DFT results

PbTlSc₆C₂ (Fm3̄m)
functional: r²SCAN
cell volume per atom: 18.8 Å³ per atom

AlSnO₄B (Pnma)
functional: r²SCAN
cell volume per atom: 11.4 Å³ per atom

Ni₃V₅P₄ (Pm)
functional: r²SCAN
cell volume per atom: 11.8 Å³ per atom

Tl₃AsTe₃ (P1)
functional: r²SCAN+rVV10
cell volume per atom: 33.9 Å³ per atom

FeAsTe (P2₁/c)
functional: r²SCAN
cell volume per atom: 18.0 Å³ per atom

CsCuO (Cmcm)
functional: HSE06
cell volume per atom: 27.0 Å³ per atom
observed: volume = 25.60 Å³/atom (diffraction)

RuMg₂H₆ (R3̄)
functional: r²SCAN+rVV10
cell volume per atom: 8.0 Å³ per atom

fluorite-type BaCl₂
functional: r²SCAN
cell volume per atom: 32.9 Å³ per atom
observed: volume = 32.95 Å³/atom (diffraction)

ZnNa₂SiO₄ (Pc)
functional: r²SCAN
cell volume per atom: 12.5 Å³ per atom
observed: volume = 12.51 Å³/atom (diffraction)

ZnRaSbP (P4/nmm)
functional: r²SCAN+rVV10
cell volume per atom: 27.3 Å³ per atom

NbTaS₈ (Cc)
functional: r²SCAN
cell volume per atom: 24.3 Å³ per atom

ZrTe₃ (P2₁/m)
functional: LDA
cell volume per atom: 27.4 Å³ per atom
observed: volume = 28.95 Å³/atom (293 K, diffraction)

Os₂CrV₂Si (P3̄m1)
functional: r²SCAN
cell volume per atom: 12.8 Å³ per atom

SnCs₂GeBr₆ (P2₁/m)
functional: r²SCAN+rVV10
cell volume per atom: 37.5 Å³ per atom

KB₂PO₆ (Pna2₁)
functional: r²SCAN+rVV10
cell volume per atom: 12.7 Å³ per atom

ilmenite-type MnSnO3 (R-3)
functional: r²SCAN+U
cell volume per atom: 12.1 Å³ per atom
observed: volume = 12.02 Å³/atom (diffraction)

GaLiCl₄ (P2₁/c)
functional: r²SCAN+rVV10
cell volume per atom: 23.3 Å³ per atom

Ir₂CaBa₃O₉ (P3̄m1)
functional: r²SCAN
cell volume per atom: 14.0 Å³ per atom

NaCoP2S6 (P312)
functional: r²SCAN+rVV10
cell volume per atom: 20.2 Å³ per atom

Sn₂CrTlS₆ (P3̄1m)
functional: r²SCAN+rVV10
cell volume per atom: 26.6 Å³ per atom

rhombohedral NaN₃
functional: r²SCAN
cell volume per atom: 14.2 Å³ per atom

SnAlNaSe₄ (I4̄), NM calculation
functional: r²SCAN+rVV10
cell volume per atom: 29.5 Å³ per atom

IrMo₂B₂ (P4/mbm)
functional: r²SCAN
cell volume per atom: 11.2 Å³ per atom
observed: IrMo2B2 (Pnnm): volume = 11.20 Å³/atom (diffraction)

ULi₂F₆ (P31m)
functional: r²SCAN+U
cell volume per atom: 11.0 Å³ per atom

MgBe2P2 (P-3m1)
functional: LAK
cell volume per atom: 14.3 Å³ per atom

Au₄BaK (P6/mmm)
functional: r²SCAN
cell volume per atom: 28.1 Å³ per atom

YbHF (P6̄2m)
functional: r²SCAN
cell volume per atom: 12.5 Å³ per atom

NaCaP (P-62m)
functional: r²SCAN+rVV10
cell volume per atom: 22.4 Å³ per atom

Na₃HTe (P6₃/mmc)
functional: r²SCAN+rVV10
cell volume per atom: 20.8 Å³ per atom

NdKGeS₄ (P2₁)
functional: r²SCAN
cell volume per atom: 26.6 Å³ per atom

K2AgNbO4 (Amm2)
functional: r²SCAN
cell volume per atom: 16.9 Å³ per atom

Rh₃Tc₄B₄ (Fmmm)
functional: r²SCAN
cell volume per atom: 11.4 Å³ per atom